First-principles data

According to MS2, Pt [Fm-3m] has an a-axis lattice constant of 3.907 Å. When it is measured, a = 3.92 Å (cubic).
According to RPBE, Nd3Ni13B2 [P6/mmm] has an a-axis lattice constant of 5.087 Å and a unit cell dimension c of 11.048 Å. Measurements on Nd3Ni13B2 (P6/mmm) find a = 5.023 Å (298 K).
At the optB86b-vdW level, gamma-CuBr [F-43m] shows an a-axis lattice constant of 5.664 Å. When it is measured, a = 5.68 Å (cubic).
According to r²SCAN0, Ti2AlC MAX phase [P63/mmc] has an a-axis lattice constant of 3.039 Å and a unit cell dimension c of 13.629 Å. Measurements on it find a = 3.04 Å (Cr2AlC type).
At the BLYP level, HfMo<sub>2</sub> [Fd-3m] shows an a-axis lattice constant of 7.661 Å. When it is measured, a = 7.545 Å (diffraction).
At the HSE06+D3 level, Ca2N [R-3m] shows an a-axis lattice constant of 3.542 Å and a unit cell dimension c of 18.692 Å. Experimentally, Ca2N (R-3m) has a = 3.627, c = 18.972 Å (298 K, diffraction).
At the optB86b-vdW level, Na<sub>2</sub>ZnGe<sub>2</sub>S<sub>6</sub> [Cc] shows an a-axis lattice constant of 7.243 Å, a cell length b of 12.371 Å, a unit cell dimension c of 11.465 Å and a lattice angle β of 99.91 °.
At the GGA-PBE level, K<sub>2</sub>CuNbS<sub>4</sub> [Fddd] shows an a-axis lattice constant of 5.575 Å and a cell length b of 13.413 Å. When it is measured, a = 5.585, b = 13.132, c = 23.126 Å (diffraction, on the paper's own axes).
According to GGA-PBE, HgIn2S4 [Fd-3m] has an a-axis lattice constant of 11.050 Å. As measured, HgIn2S4 (Fd-3m) has a = 10.812 Å (spinel).
At the GGA-PBEsol level, Pb3O4 [P42/mbc] shows an a-axis lattice constant of 8.835 Å and a unit cell dimension c of 6.670 Å. When Pb3O4 (P42/mbc) is measured, a = 8.806, c = 6.564 Å (tetragonal).
According to rev-vdW-DF2, chalcopyrite CdGeP<sub>2</sub> [I-42d] has an a-axis lattice constant of 5.771 Å and a unit cell dimension c of 10.902 Å. Experimentally, CdGeP2 (I-42d) has a = 5.741, c = 10.775 Å.
According to PBE+D3, NaSi3BO8 [P-1] has an a-axis lattice constant of 6.843 Å, a cell length b of 7.212 Å, a unit cell dimension c of 7.467 Å, a unit cell angle ∠(b, c) of 115.52 °, a lattice angle β of 100.68 ° and a lattice angle γ of 106.81 °. When it is measured, a = 7.839, b = 12.373, c = 6.807 Å (triclinic feldspar, B ordered in T1o, single crystal, 300 K, C-1 setting, single-crystal X-ray diffraction, on the paper's own axes).
At the LDA level, RbBa<sub>2</sub>P<sub>5</sub>O<sub>15</sub> [Pc] shows an a-axis lattice constant of 8.537 Å, a cell length b of 7.199 Å, a unit cell dimension c of 13.587 Å and a lattice angle β of 128.39 °.
At the GGA-PBEsol level, A15 V<sub>3</sub>Si [Pm-3n] shows an a-axis lattice constant of 4.651 Å. In the lab, it shows a = 4.712 Å.
At the rev-vdW-DF2 level, Co<sub>2</sub>TiSi [Fm-3m] shows an a-axis lattice constant of 5.720 Å. In the lab, it shows a = 5.729 Å (powder X-ray diffraction).
According to GGA-PBEsol, Ba<sub>5</sub>(BO<sub>3</sub>)<sub>3</sub>F [Pnma] has an a-axis lattice constant of 7.602 Å, a cell length b of 14.700 Å and a unit cell dimension c of 10.224 Å. Measurements on Ba5(BO3)3F (Pnma) find a = 7.608, b = 14.83, c = 10.287 Å (293 K, diffraction, on the paper's own axes).
At the PBE+D3 level, L10 NbIr shows an a-axis lattice constant of 2.842 Å and a unit cell dimension c of 3.860 Å. Measurements on it find a = 2.848, c = 3.863 Å (diffraction).
According to r²SCAN, erlichmanite (OsS<sub>2</sub>) has an a-axis lattice constant of 5.640 Å. Experiment gives OsS2 (Pa-3) a = 5.61 Å (pyrite).
According to vdW-DF-cx, δ-Y<sub>2</sub>S<sub>3</sub> has an a-axis lattice constant of 10.135 Å, a cell length b of 3.985 Å, a unit cell dimension c of 17.440 Å and a lattice angle β of 98.77 °.
According to r²SCANh, Rb(H<sub>2</sub>SeO<sub>3</sub>)(HSeO<sub>3</sub>) [P2<sub>1</sub>2<sub>1</sub>2<sub>1</sub>] has an a-axis lattice constant of 5.932 Å, a cell length b of 6.267 Å and a unit cell dimension c of 17.802 Å. When it is measured, a = 5.919, b = 6.252, c = 17.951 Å (diffraction, on the paper's own axes).
At the HSEsol level, TlPbI<sub>3</sub> [Cmcm] shows an a-axis lattice constant of 4.589 Å, a cell length b of 14.992 Å and a unit cell dimension c of 11.674 Å. In the lab, it shows a = 4.622, b = 14.871, c = 11.814 Å (295 K, powder X-ray diffraction, on the paper's own axes).
At the r²SCAN+D3 level, SrO2 [I4/mmm] shows an a-axis lattice constant of 3.526 Å and a unit cell dimension c of 6.635 Å. Experiment gives SrO2 (I4/mmm) a = 3.568, c = 6.616 Å (tetragonal).
At the rev-vdW-DF2 level, WAl<sub>4</sub> [Cm] shows an a-axis lattice constant of 5.267 Å, a cell length b of 17.780 Å, a unit cell dimension c of 5.230 Å and a lattice angle β of 100.04 °.
According to vdW-DF3-opt2, α-Cd3P2 [P42/nmc] has an a-axis lattice constant of 8.778 Å and a unit cell dimension c of 12.328 Å. Experimentally, Cd3P2 (P42/nmc) has a = 8.746, c = 12.28 Å (tetragonal).
According to SCAN, Sr(NO3)2 [Pa-3] has an a-axis lattice constant of 7.721 Å. Experimentally, Sr(NO3)2 (Pa-3) has a = 7.83 Å (G2_1 type, cubic).
At the HSEsol level, orthorhombic PtSi [Pnma] shows an a-axis lattice constant of 5.585 Å, a cell length b of 3.549 Å and a unit cell dimension c of 5.917 Å. When PtSi (Pnma) is measured, a = 5.93 Å (oP8, on the paper's own axes).
At the revPBE level, monticellite (CaMgSiO<sub>4</sub>) [Pnma] shows an a-axis lattice constant of 11.330 Å, a cell length b of 6.481 Å and a unit cell dimension c of 4.903 Å. In the lab, CaMgSiO4 (Pnma) shows a = 11.11, b = 6.389, c = 4.828 Å (diffraction, on the paper's own axes).
According to HSE, SiP2O7 [Pa-3] has an a-axis lattice constant of 7.671 Å. Experimentally, SiP2O7 (Pa-3) has a = 7.48 Å (K6_1 type).
At the rev-vdW-DF2 level, Cu3Au-type PdCu<sub>3</sub> shows an a-axis lattice constant of 3.695 Å. In experiments on PdCu3 (Pm-3m), a = 3.65 Å (L1_2).
According to OFR2, L21 Co<sub>2</sub>MnSi has an a-axis lattice constant of 5.565 Å. As measured, Co2MnSi (Fm-3m) has a = 5.67 Å (L21).
According to GGA-PBE, ferruccite (NaBF<sub>4</sub>) has an a-axis lattice constant of 6.978 Å, a cell length b of 6.330 Å and a unit cell dimension c of 6.965 Å. In experiments on it, a = 6.837, b = 6.262, c = 6.792 Å (diffraction, on the paper's own axes).
At the r²SCAN level, matlockite-type BiOBr shows an a-axis lattice constant of 3.927 Å and a unit cell dimension c of 8.532 Å. In experiments on BiOBr (P4/nmm), a = 3.915, c = 8.076 Å (tetragonal).